Q: What does HSE06 give for NiWO4 [P2/c]?
A: The computed widest DOS gap near the Fermi level EF is 3.119 eV, the computed E_gap (HOMO-LUMO) is 3.119 eV and the largest single-site spin moment (m_max) is 1.713 μ_B.
Experiment gives it a band gap of 2.97 eV (wolframite) and an ordered moment of 2.25 μB (for Ni, by neutron diffraction, on a single crystal).

Q: What does HSE06 give for a Gd-for-Cd substitution (GdCd) in tetragonal CdSiP₂ [I4̄2d, no. 122] (1 out of 8) (remark: doubtful: it includes the strain energy of another functional's geometry)?
A: The substitution energy E_sub is -0.2 eV.

Task: estimate the LDA result for a (112̄0) slab of W₂Al (slab thickness ca. 13 Å, Miller indices {110} referred to the underlying cubic lattice).
Answer: density of states within about 0.2 eV of the Fermi energy 0.654 states/eV per atom

Q: What does TM give for TiNb2Mo6 [P-31m]?
A: The average volume per atom is 16 Å3/atom.

Task: estimate the PET-MAD-S 1.6 (machine-learned potential) result for an Al-for-Hg substitution (AlHg) (site 2 of 2) in monoclinic MgCd₃Hg₂Te₆ [C2, no. 5] (1 out of 6).
Answer: substitution energy E_sub -0.7 eV

Task: estimate the r²SCAN result for Sr4Ni4Sn2SiGe5 [Cm].
Answer: density of states within about 0.4 eV of the Fermi energy 0.456 states/eV per atom and enthalpy of mixing ΔH_mix from the Cm end members Sr₂Ni₂SnSi₃ and Sr₂Ni₂SnGe₃ 6.440 meV atom⁻¹

Task: estimate the r²SCAN+D3(BJ) result for As substituting for Te (site 1 of 4) in MgBeCd2Te4 [P1] (1 in 16).
Answer: substitution energy E_sub 1.7 eV

Q: What does HSEsol give for a two-dimensional crystal of ordered Hf₀.₆Zr₀.₄Se₂?
A: The computed widest DOS gap near the Fermi level EF is 1.233 eV and the computed E_gap (HOMO-LUMO) is 1.233 eV.

Q: What does r²SCAN give for a Sb-for-As substitution (SbAs) (next to 3 Hf and 3 Mn) in trigonal MnHfAs₂ [P3̄m1, no. 164] (1 out of 16)?
A: The substitution energy E_sub is 1.0 eV.

Task: estimate the LDA result for an As-for-Si substitution (AsSi) in orthorhombic Sr₃SiO [Pnma, no. 62] (1 out of 8) (remark: doubtful).
Answer: net spin magnetic moment per cell 0.017 μ_B and largest single-site spin moment (m_max) 0.001 μ_B

Task: estimate the HSE06 result for monoclinic Mg₂MnCdS₂Te₂ [Cm, no. 8].
Answer: average volume per atom 28 Å3/atom

Q: What does BLYP give for In2Al2N3As [Pm]?
A: The density of states within about 0.4 eV of the Fermi energy is 0.110 states/eV per atom.